Zn7Se2S4Te in Cm by PBEsol+D3(BJ) → mean electron mass 0.13 m_e
BiMg2SbO6 in R-3 by r2SCAN+D3(BJ) → energy of formation -2.09 eV/atom
ZnTe in I4/m by r2SCAN (remark: without LO-TO splitting) → top optical phonon 207 cm-1; vs measured: ZnTe (F-43m): highest zone-centre phonon 176.8 cm⁻¹ (inelastic neutron scattering at room temperature)
GaIn4MgO8 in R3m by MACE-MPA-0 (machine-learned potential) → shear modulus (Hill average) 53.13 GPa, Young's modulus (Hill average) 139.1 GPa, highest zone-centre vibration of the computed cell 533.9 cm⁻¹, energy of mixing from MgGa5O8 and MgIn5O8 in the F-43m structure 12.42 meV/atom, Poisson's ratio (Hill average) 0.309, longitudinal speed of sound in a polycrystal 5.611 km/s